Within HSEsol, ordered AlP$_{0.6}$Sb$_{0.4}$ in I$\bar{4}$m2 is found to have a computed smallest direct gap of 1.288 eV.
CaMgBiH in P4/nmm was studied in SevenNet-l3i5 (machine-learned potential), where its formation energy equals -0.5 eV/atom.
CdSnN$_2$ (cadmium tin nitride) in R$\bar{3}$m was studied in AM05, where its volume equals 13 Å³/atom.
BaNbP$_2$O$_8$ in C2/m was studied in HSE06, where its formation energy equals -2.7 eV/atom.
BaSr$_2$Mg in Fm$\bar{3}$m was studied in AM05+SOC (remark: doubtful), where its density of states within about 0.2 eV of the Fermi level equals 0.955 states/eV per atom and its mean Fermi velocity equals 3.145 10⁵ m/s.
Within GGA-PBEsol, YSbO$_3$ in R3m is found to have a lowest optical phonon at the zone centre (negative if imaginary) of 132.8 cm⁻¹, a mean electronic relative permittivity of 4.055, a long-wavelength refractive index (mean over directions) of 2.014 and a birefringence (extraordinary less ordinary index) of -0.080.
Within MEAM (force field), PdAl in P2$_1$3 (strained +2.25% in shear between [110] and [001]) (remark: without LO-TO splitting) is found to have a highest zone-center phonon of 315 cm-1.
In experiments on LaGaO3 (R-3c), the volume is 11.91 Å³/atom (diffraction). rhombohedral lanthanum gallate was studied in PET-OMat-S (machine-learned potential), where its volume equals 12 Å³/atom.